compound & symmetry & experiment & functional & result \\
\hline
CuAlCr4S8 & F-43m, cubic & - & HSE06 & calculated direct band gap 2.12 eV \\
HfTaO3N & P21, monoclinic & Ta0.5Hf0.5N0.5O1.5 (alloy, P21/c): smallest direct gap = 2.66 eV (diffuse reflectance), band gap = 2.27 eV (diffuse reflectance) & HSE06 & calculated direct band gap 4.25 eV; calculated band gap with SOC 4.16 eV; calculated spin-orbit-corrected direct band-gap energy 4.24 eV \\
C26H36Br2N4O6 & P-1, triclinic & - & HSE06 & calculated direct band gap 4.13 eV; calculated band gap with SOC 4.06 eV \\
C6H5ClN4 & P21/c, monoclinic & - & r2SCAN+rVV10 & calculated direct band gap 3.72 eV \\
MnGa2Br6Cl2 & C2/m & - & HSE06 & calculated direct band gap 4.23 eV \\
Cu2HgGeSe2S2 & C2 & - & HSE06 & calculated direct band gap 0.76 eV; calculated band gap with SOC 0.74 eV; calculated spin-orbit-corrected direct band-gap energy 0.74 eV \\
CsEuS2 & P63/mmc, hexagonal & - & HSE06 & calculated direct band gap 1.46 eV \\
PbGd2I2 & P-3m1 & - & HSE06 & calculated direct band gap 0.79 eV \\